First-principles data

r2SCAN+rVV10 predicts that NbSn$_{2}$S$_{3}$Se$_{3}$ (R3, no. 146) has a cell volume per atom of 24.5 Å^3/atom.
hybrid DFT (HSE06) gives MgTaAu6 (P4/mmm) (+1.2% biaxial strain in the (100) plane) a cell volume per atom of 17.6 Å^3/atom.
DFT (PBEsol) predicts that VPd$_{6}$In (P4/mmm, no. 123) has a cell volume per atom of 14.8 Å^3/atom.
MACE-MPA-0 (machine-learned potential) gives Al$_{4}$Pb (P-3m1, no. 164) a cell volume per atom of 20.6 Å^3/atom.
r2SCAN-L gives HfRhIn$_{5}$ (P4/mmm, no. 123) a cell volume per atom of 21.8 Å^3/atom.
DFT (r2SCAN) predicts that TaRhCoPt (Pmmm, no. 47) has a cell volume per atom of 14.1 Å^3/atom.
OFR2 predicts that LaRu2FeO6 (R3) (remark: doubtful) has a cell volume per atom of 11.4 Å^3/atom.
In the lab, Ti2Cu3 (P4/nmm) shows a volume of 13.67 Å³/atom (diffraction). MACE-MPA-0 (machine-learned potential) predicts that Ti$_{2}$Cu$_{3}$ (P4/nmm, no. 129) has a cell volume per atom of 13.9 Å^3/atom.
MS-B86bl predicts that In$_{3}$BSb$_{4}$ (P4/mmm, no. 123) has a cell volume per atom of 26.2 Å^3/atom.
sX-LDA predicts that chalcopyrite CdSnAs$_{2}$ (I-42d, no. 122) (+1.5% isotropic strain within the (001) plane) has a cell volume per atom of 27.7 Å^3/atom.
DFT (PBEsol) predicts that H$_{4}$Hg$_{2}$N$_{2}$BrCl (Pmm2, no. 25) (-2.4% isotropic strain within the (001) plane) has a cell volume per atom of 15.2 Å^3/atom.
DFT (PBEsol) gives BaPtBiO$_{6}$ (P-31m, no. 162) a cell volume per atom of 16.1 Å^3/atom.
When GaS (P63/mmc) is measured, the volume is 21.57 Å³/atom (diffraction). DFT (PBEsol) gives GaS (I4/mmm, no. 139) a cell volume per atom of 17.4 Å^3/atom.
hybrid DFT (HSE06) gives Pt$_{3}$AgCu$_{4}$ (Pmm2, no. 25) a cell volume per atom of 14.0 Å^3/atom.
DFT (r2SCAN) predicts that KBaHgSb (F-43m, no. 216) has a cell volume per atom of 35.9 Å^3/atom.
DFT (PBEsol) predicts that Hf5TaSiC3 (P3m1) has a cell volume per atom of 15.6 Å^3/atom.